Simulation summary

| Formula | Space group | experiment | Method | Result |
|---|---|---|---|---|
| orthorhombic Ti3B3N | Cmcm | - | DFT-r2SCAN | plasma energy ħω_p (r2SCAN) 3.00 eV; r2SCAN square-wire resistivity ρ (w = 8 nm, T = 300 K) 51.6 μΩ·cm; phonon-limited resistivity at 77 K from the Ziman formula (r2SCAN) 2.55 μΩ·cm; electron transport lifetime τtr at 300 K (Drude model, r2SCAN) 14.6 fs; phonon-limited (1/ρ)(dρ/dT) at T = 300 K from r2SCAN 0.455 % per K; resistivity anisotropy ρ_max/ρ_min 1.46 |
| ThCu2In | Fm-3m | - | DFT-r2SCAN | plasma energy ħω_p (r2SCAN) 5.45 eV; r2SCAN square-wire resistivity ρ (w = 8 nm, T = 300 K) 35.8 μΩ·cm; phonon-limited resistivity at 77 K from the Ziman formula (r2SCAN) 5.29 μΩ·cm; electron transport lifetime τtr at 300 K (Drude model, r2SCAN) 6.9 fs; phonon-limited (1/ρ)(dρ/dT) at T = 300 K from r2SCAN 0.341 % per K; resistivity ratio of the least conductive to the most conductive direction at the r2SCAN level 1.00 |
| rock salt tantalum carbide | - | plasma energy = 7.9 eV (fit to optical phase data) | the bands' velocities (r²SCAN, with PBEsol's spin-orbit correction) | plasma energy ħω_p (r2SCAN) 8.40 eV |
| Er4Ni3Si | Pmm2 | - | DFT-r2SCAN | plasma energy ħω_p (r2SCAN) 3.05 eV; r2SCAN square-wire resistivity ρ (w = 8 nm, T = 300 K) 50.2 μΩ·cm; electron-phonon resistivity at 77 K in the Ziman approximation 10.11 μΩ·cm; electron transport lifetime τtr at 300 K (Drude model, r2SCAN) 10.1 fs; phonon-limited (1/ρ)(dρ/dT) at T = 300 K from r2SCAN 0.350 % per K; resistivity ratio of the least conductive to the most conductive direction at the r2SCAN level 4.01 |
| famatinite-type Cu3SbSe4 | - | - | DFT-r2SCAN | plasma energy ħω_p (r2SCAN) 1.79 eV; r2SCAN square-wire resistivity ρ (w = 8 nm, T = 300 K) 122.5 μΩ·cm; electron-phonon resistivity at 77 K in the Ziman approximation 13.88 μΩ·cm; electron transport lifetime τtr at 300 K (Drude model, r2SCAN) 20.8 fs; phonon-limited (1/ρ)(dρ/dT) at T = 300 K from r2SCAN 0.350 % per K; resistivity ratio of the least conductive to the most conductive direction at the r2SCAN level 1.46 |
| tetragonal CoTa4As | I422 | - | DFT-r2SCAN | plasma energy ħω_p (r2SCAN) 1.63 eV; r2SCAN square-wire resistivity ρ (w = 8 nm, T = 300 K) 112.6 μΩ·cm; phonon-limited resistivity at 77 K from the Ziman formula (r2SCAN) 14.26 μΩ·cm; Drude scattering time τ at 300 K 20.71 fs; phonon-limited (1/ρ)(dρ/dT) at T = 300 K from r2SCAN 0.360 % per K; resistivity ratio of the least conductive to the most conductive direction at the r2SCAN level 1.66 |